DFT results

PBEsol predicts that defect chalcopyrite CdGa2Te4 (-2% isotropic strain within the (100) plane) has a volume of 30.7 Å³/atom. Experiment gives unstrained CdGa2Te4 (I-4) a volume of 31.32 Å³/atom (diffraction).